Simulation summary

monoclinic As₂Se₃ in #12, two-dimensional crystal, 1 layer by HSE06@PBE => computed energy gap 1.30 eV [experimental value: As2Se3 (P21/c): band gap = 1.99 eV (an indirect gap, at 10 K, by electroabsorption, on a single crystal)]
orthorhombic Cs₃BrI₂ in #65, (100) surface plane, 12.6 Å film by PBE0@PBE => computed energy gap 5.05 eV
NiSi2 in Fm-3m, (111) surface, 15.7 Å film by DFT (PBE) => computed energy gap 0.00 eV
rhombohedral ordered ZnSe₀.₅Te₀.₅ in #160, (112̄0) surface plane, 8.3 Å film by DFT (LDA) => computed energy gap 1.88 eV [experimental value: bulk ZnSe0.5Te0.5 (alloy, F-43m): band gap = 2.3 eV]
FeAl, (110) film, about 8 Å thick, with Co for the outermost Al by RPBE => computed energy gap 0.00 eV
monoclinic ordered In₀.₅Ga₀.₅P in #8 by hybrid DFT (HSE06) => computed energy gap 1.59 eV [experimental value: In0.5Ga0.5P (phase not stated): band gap = 1.83 eV (p-type)]
Si3GeC2 in Cc by hybrid DFT (HSE06) (remark: doubtful: the step to a band edge, which was taken from another method's bands, may not hold here) => computed energy gap 0.77 eV
monoclinic ordered Sc₀.₈In₀.₂N in #12, (100) surface plane, 18.4 Å film by DFT (PBE) => computed energy gap 0.00 eV
orthorhombic CaZrSi₂ in #38, (010) surface plane, 4.1 Å film by DFT (PBE) => computed energy gap 0.00 eV
NaCl-type SrSe by r2SCAN0 => computed energy gap 4.08 eV [experimental value: optical gap = 3.73 eV (NaCl type, 300 K, absorption edge)]
monoclinic PdPtTe₄ in #12 by DFT (PBE) => computed energy gap 0.00 eV
hexagonal ZnSe, (101̄0) surface plane, 3.5 Å film by DFT (PBEsol) => computed energy gap 2.28 eV [experimental value: bulk ZnSe (wurtzite, P63mc): band gap = 2.8 eV (300 K, direct)]
rhombohedral YGa₃O₆ in #146 by DFT (PBEsol) => computed energy gap 2.58 eV
orthorhombic Ag₂PdSn in #59, (100) surface plane, 9.2 Å film by DFT (PBE) => computed energy gap 0.00 eV
1T-SnSSe, two-dimensional crystal, 2 layers by PBE+D3(BJ) => computed energy gap 0.81 eV [experimental value: SnSSe (alloy, P-3m1): band gap = 1.59 eV (nanostructure, diffuse reflectance)]
Sn, thin film exposing the (111) face, about 8 Å thick, with Ag for the outermost Sn by hybrid DFT (HSE06) => computed energy gap 0.00 eV